PBEsol predicts that Zn4SeS3 in P-43m has a density ρ of 4.532 g/cm^3, a mean distance to the closest neighbouring atom of 2.341 angstrom, a unit-cell edge length a of 5.429 angstrom, an average distance from Se to its 4 nearest neighbors of 2.413 angstrom and an average distance from S to its 4 nearest neighbors of 2.331 angstrom. PBEsol gives antifluorite Mg₂Si (uniaxial [110] strain of -0.75%) a density ρ of 2.027 g/cm^3, a mean distance to the closest neighbouring atom of 2.726 angstrom, a d_min(Mg–first shell) of 2.726 angstrom, a first-shell Mg bond distance (max.) of 2.739 angstrom and an average lateral strain of 0.134 %. As measured, unstrained Mg2Si (cubic, Fm-3m) has a density of 1.94 g/cm³ (298 K). PBEsol predicts that B1 BaSe (-1.5% isotropic strain within the (001) plane) has a density ρ of 5.230 g/cm^3, a mean distance to the closest neighbouring atom of 3.229 angstrom, a d_min(Se–first shell) of 3.229 angstrom, a first-shell Se bond distance (max.) of 3.292 angstrom and an ε⊥ (normal to the (001) plane) of 0.421 %. Experimentally, unstrained BaSe (B1, Fm-3m) has a density of 5.02 g/cm³. PBEsol predicts that AlAs (uniaxial [001] strain of -0.5%) has a density ρ of 3.701 g/cm^3, a mean distance to the closest neighbouring atom of 2.458 angstrom, a d_min(Al–first shell) of 2.458 angstrom, a first-shell Al bond distance (max.) of 2.458 angstrom and an average lateral strain of 0.169 %. Experimentally, unstrained AlAs (zincblende, F-43m) has a density of 3.76 g/cm³. PBEsol gives tetragonal ScYAl₂N₄ in P4mm, no. 99 a density ρ of 4.645 g/cm^3, a mean distance to the closest neighbouring atom of 1.997 angstrom, a unit-cell edge length a of 3.193 angstrom, a c lattice constant of 8.551 angstrom and an average distance from the Y site to its 6 nearest neighbors of 2.286 angstrom. PBEsol predicts that cubic CuAg₃I₄ in P4̄3m, no. 215 has a density ρ of 5.890 g/cm^3, a mean distance to the closest neighbouring atom of 2.663 angstrom, a unit-cell edge length a of 6.319 angstrom, an average distance from Cu to its 4 nearest neighbors of 2.586 angstrom and an average distance from Ag to its 4 nearest neighbors of 2.789 angstrom. r2SCAN predicts that cubic Cs₃Bi in Fm3̄m, no. 225 (remark: doubtful) has a density ρ of 4.897 g/cm^3. Experimentally, Cs3Bi (Fm-3m) has a density of 4.92 g/cm³ (β). PBEsol gives trigonal TaMoCAs in P3m1, no. 156 a density ρ of 11.33 g/cm^3, a mean distance to the closest neighbouring atom of 2.314 angstrom, a unit-cell edge length a of 3.057 angstrom, a c lattice constant of 6.585 angstrom and an average distance from the As site to its 6 nearest neighbors of 2.603 angstrom. r2SCAN predicts that TiSiC2 in R3m has a density ρ of 3.316 g/cm^3, a mean distance to the closest neighbouring atom of 1.760 angstrom, a unit-cell edge length a of 3.160 angstrom, a c lattice constant of 17.37 angstrom and an average distance from the Ti site to its 3 nearest neighbors of 2.010 angstrom. PBEsol predicts that perovskite KMgF₃ (+0.8% isotropic strain within the (001) plane) has a density ρ of 3.107 g/cm^3, a mean distance to the closest neighbouring atom of 2.165 angstrom, a d_min(Mg–first shell) of 1.987 angstrom, a first-shell Mg bond distance (max.) of 2.012 angstrom and an ε⊥ (normal to the (001) plane) of -0.439 %. Experiment gives unstrained KMgF3 (Pm-3m) a density of 3.2 g/cm³. r2SCAN predicts that tetragonal HfRuTi₂N₄ in P4mm, no. 99 has a density ρ of 8.769 g/cm^3, a mean distance to the closest neighbouring atom of 2.081 angstrom, a unit-cell edge length a of 3.086 angstrom, a c lattice constant of 8.578 angstrom and an average distance from the Ru site to its 6 nearest neighbors of 2.181 angstrom. PBEsol predicts that trigonal K₂PtC₂ in P3̄m1, no. 164 has a density ρ of 4.213 g/cm^3, a mean distance to the closest neighbouring atom of 2.100 angstrom, a unit-cell edge length a of 5.110 angstrom, a c lattice constant of 5.183 angstrom and an average distance from the K site to its 9 nearest neighbors of 3.244 angstrom. In experiments on it, a = 5.094, c = 5.227 Å (4 K, neutron powder diffraction). PBEsol predicts that rock-salt TaC in Fm-3m has a density ρ of 14.61 g/cm^3, a mean distance to the closest neighbouring atom of 2.222 angstrom, a unit-cell edge length a of 4.444 angstrom and an average distance from the Ta site to its 6 nearest neighbors of 2.222 angstrom. Experimentally, it has a density of 14.48 g/cm³ (theoretical density) and a = 4.456 Å (rock salt, 300 K, powder XRD). PBEsol predicts that tetragonal TaRu₂Al in P4/mmm, no. 123 has a density ρ of 11.87 g/cm^3, a mean distance to the closest neighbouring atom of 2.651 angstrom, a unit-cell edge length a of 4.292 angstrom, a c lattice constant of 3.113 angstrom and an average distance from the Ta site to its 8 nearest neighbors of 2.651 angstrom. r2SCAN predicts that tetragonal Ta₂PtAl₅ in P4/mmm, no. 123 has a density ρ of 9.072 g/cm^3, a mean distance to the closest neighbouring atom of 2.730 angstrom, a unit-cell edge length a of 3.861 angstrom, a c lattice constant of 8.493 angstrom and an average distance from the Pt site to its 12 nearest neighbors of 2.813 angstrom. PBEsol predicts that cubic CoCuAg₂ in Fm3̄m, no. 225 has a density ρ of 10.11 g/cm^3, a mean distance to the closest neighbouring atom of 2.623 angstrom, a unit-cell edge length a of 6.058 angstrom and an average distance from the Ag site to its 8 nearest neighbors of 2.623 angstrom.